Computed values

PBE run on B1 AgBr, (001) surface, film thickness 8.8 Å finished: computed bandgap = 0.92 eV [measured: bulk AgBr (Fm-3m): band gap 2.5 eV (powder, UV-vis diffuse reflectance)]
PBE+D4 run on Ga4In3Al5As12 (P1) (remark: doubtful: it includes the strain energy of another functional's geometry) finished: formation energy per atom = -0.29 eV atom⁻¹
PET-OMAD-S+D3(BJ) (machine-learned potential) run on Sn2Hf2Se3S5 (Cm) finished: formation energy per atom = -0.99 eV atom⁻¹
HSE06@PBE run on Zn6S2SeTe3 (P3m1), neutral Te vacancy defect (site 3 of 3), supercell of 36 atoms finished: computed largest E_g near the Fermi energy = 1.072 eV, computed highest occupied to lowest unoccupied eigenvalue gap = 1.072 eV